Simulation summary

CuAu-ordered GaP<sub>0.5</sub>As<sub>0.5</sub>, -2% biaxial strain in the (001) plane
functional: HSE06@PBE
calculated band gap E<sub>g</sub>: 1.64 eV
expt.: unstrained GaP0.5As0.5 (alloy, F-43m): band gap 2.0 eV (300 K)

wurtzite gallium phosphide (space group P6<sub>3</sub>mc)
functional: DFT-LDA
calculated band gap E<sub>g</sub>: 1.26 eV
expt.: GaP (wurtzite, P63mc): band gap 2.13 eV (nanostructure, 4 K)

K<sub>6</sub>MnSe<sub>4</sub> (space group P6<sub>3</sub>mc), spins ferromagnetic
functional: r2SCAN0
calculated band gap E<sub>g</sub>: 3.32 eV

TiSiSe<sub>2</sub> (space group Pmm2), on the lattice of TiSiS2
functional: rev-vdW-DF2
calculated band gap E<sub>g</sub>: 0.00 eV